{"compound": "BaZn4Si3", "space_group": "P4/mmm", "method": "HSE06", "calculated band-gap energy [eV]": 0.0}
{"compound": "RhAsSe", "space_group": "Pca2_1", "method": "r2SCAN", "lowest zone-center optical phonon frequency (negative if imaginary) [cm-1]": 128.3, "lattice thermal conductivity at 300 K, averaged over x, y and z [W m-1 K-1]": 23.30, "direction-averaged lattice contribution to the thermal conductivity at 300 K with every element isotopically pure [W m-1 K-1]": 25.03}
{"compound": "Cs2SrZnBr6", "space_group": "Fm-3m", "method": "evGW0@r2SCAN", "calculated band-gap energy [eV]": 5.7}
{"compound": "Ni7Al", "space_group": "I4/mmm", "system": "+1.5% biaxial strain parallel to (100), zero out-of-plane strain", "method": "HSE06", "magnetization M [μ_B/atom]": 0.6}
{"compound": "calcium carbonate", "space_group": "Imm2", "method": "WC", "volume per atom [A^3/atom]": 12, "measured": "CaCO3 (R-3c): volume 12.26 Å³/atom (diffraction)"}
{"compound": "YZnSn2", "space_group": "P4/nmm", "system": "+1% biaxial strain in the (001) plane", "method": "PBEsol", "volume per atom [A^3/atom]": 23}
{"compound": "TaMoCo2", "space_group": "Cmmm", "method": "PET-OMAD-S (machine-learned potential)", "shear modulus (VRH average) [GPa]": 82.42, "Hill Young's modulus E_H [GPa]": 222.4, "Poisson's ratio (Hill)": 0.349, "longitudinal wave velocity of the polycrystalline aggregate [km/s]": 5.329, "shear sound speed (polycrystalline) [km/s]": 2.564, "Debye temperature derived from elastic moduli [K]": 364.3}
{"compound": "Ba2ScO3Cl", "space_group": "P4/nmm", "method": "PBEsol", "hole effective mass (harmonic mean over directions) [m_e]": 2.407, "shear modulus (VRH average) [GPa]": 38.86, "Hill Young's modulus E_H [GPa]": 99.01, "C11 [GPa]": 141.8, "C12 [GPa]": 66.57}
{"compound": "RuSeF", "space_group": "P3m1", "system": "lattice parameters set to RuSF values", "method": "r2SCAN+rVV10", "maximum local spin moment [Bohr magnetons]": 0.862}
{"compound": "K2TlTaSe4", "space_group": "I-42m", "method": "r2SCAN", "electron effective mass m* [m_e]": 1.06}
{"compound": "lanthanum fluoride selenide", "space_group": "R-3m", "method": "r2SCAN", "lowest zone-center optical phonon frequency (negative if imaginary) [cm-1]": 24.88, "ε_∞ (isotropic average)": 4.773, "mean long-wavelength refractive index": 2.185, "birefringence Δn (n_e − n_o)": 0.052}
{"compound": "MnTiF6", "space_group": "Fm-3m", "system": "-2% uniaxial strain along [111]", "method": "r2SCAN", "remark": "without LO-TO splitting", "top zone-centre optical mode [cm-1]": 642}
{"compound": "ordered InTe0.25Se0.5S0.25", "space_group": "Cm", "method": "r2SCAN+rVV10", "hole effective mass (harmonic mean over directions) [m_e]": 0.268}
{"compound": "GaIn2B2As5", "space_group": "Cm", "method": "r2SCAN", "volume per atom [A^3/atom]": 21}
{"compound": "ordered Mg2Si0.5Ge0.5O4", "space_group": "F-43m", "method": "HSE06", "calculated minimum direct band gap [eV]": 5.959}
{"compound": "PbTiF6", "space_group": "Fm-3m", "method": "LDA", "calculated band-gap energy [eV]": 3.5}